Compound  Space group  System  lab value  Functional  Remark  Theoretical energy gap [eV]
rhombohedral Cl6 Sr1 Th1  R3̄, #148  -  -  RS-DDH  -  8.2
hexagonal Co4 Ni1 Pt1  P6/mmm, #191  at a pressure of 6 GPa  -  r²SCAN+rVV10  -  0.0
rock-salt BaTe  Fm3̄m, #225  -  -  WC  -  1.5
AlBN2  Pm  at 5 GPa  -  HSE03  -  2.4
triclinic La2 O6 Sc1 Y1  P1, #1  -  -  r2SCAN  -  4.6
hexagonal Hf6 S1 Se5  P6̄2m, #189  -  -  LAK  -  0.0
rhombohedral Cd3 Hg1 S2 Se2  R3m, #160  +2% isotropic strain within the (101̄0) plane  -  r²SCANh  -  1.0
monoclinic Nb1 Ru2 Ti1  C2/m, #12  -  -  HSE06  -  0.0
monoclinic Ag1 Ge2 Pt7  Cm, #8  -  -  SCAN+rVV10  -  0.0
trigonal Ga1 Ge1 P1  P3m1, #156  -  -  PBEsol  -  0.7
trigonal Al2 La1 Pt2 Zn1  P3̄m1, #164  in the MgLaPt₂Al₂ lattice  -  r2SCAN  -  0.0
AgCuAl2  P63mc  -  -  LDA (VWN)  -  0.0
HfSiO4  I41/amd  +2% biaxial strain in the (110) plane  unstrained HfSiO4 (amorphous): band gap = 6.0 eV  r²SCAN0  -  8.3
TaAgPtZn  I-4m2  -  -  HSE06  doubtful: it relaxed to a cell whose proportions differ from the given one's by over 8%  0.0
RbMoSeO6  P312  +2% uniaxial strain along [11-20]  -  OFR2  -  0.0
wurtzite CdTe  P6₃mc, #186  at a pressure of 8 GPa  CdTe (P63mc): band gap = 1.47 eV (film, UV-Vis absorption)  HSE06  -  2.1
orthorhombic Na3 S2 Se2 V1  Fmm2, #42  -  -  PBEsol  -  0.7
tetragonal Ba1 F1 Sc1 Si1  P4/nmm, #129  -0.75% isotropic strain within the (100) plane  -  GW (G0W0@r²SCAN)  -  1.7
tetragonal Be1 Cd1 Se2  I4̄2d, #122  in the MgBeSe₂ lattice  -  PBEsol  -  1.9
tetragonal Li3 O4 Re1  I4̄2m, #121  -  -  WC  -  0.8
trigonal Al2 Ge1 Mn2  P3̄m1, #164  -  -  HSE06  -  0.0
SrPbHf2S4O2  Imm2  -  -  HSE06  -  2.1
orthorhombic Hf1 O4 Sn1  Cmmm, #65  -4.5% isotropic strain within the (001) plane  -  HSE06  -  4.5
trigonal C5 Hf1 Si4  P3m1, #156  -  -  PBEsol+SOC  -  1.1
wurtzite SiGe  P6₃mc, #186  -  Si0.5Ge0.5 (alloy, amorphous): optical gap = 1.43 eV (film, hydrogenated a-Si,Ge:H, about 50 at.% Ge, magnetron sputtered, Tauc plot)  GFN1-xTB (tight binding)  -  0.5
trigonal Se2 Te1 Zn3  P3m1, #156  -  -  HSE06  -  1.5
Cs2NiBr5  I4mm  -  -  HSE06  -  1.1
ScPt2Zn  I4/mmm  -1.5% uniaxial strain along [100]  -  r2SCAN  -  0.0
tetragonal Mo1 Nb7  P4/mmm, #123  -  -  HSE06  -  0.0
monoclinic Pt2 S1 Se2 Te1  C2/m, #12  -  -  HSE06+D3(BJ)  doubtful: it relaxed to a cell whose proportions differ from the given one's by over 8%  0.0
trigonal Al2 Mg2 S3 Te2  P3̄m1, #164  at a pressure of 1.5 GPa  -  HSE06+D3  -  2.9
rhombohedral Al3 Cd2 In1 O8  R3̄m, #166  -  -  GW (G0W0@HSE06)  -  4.1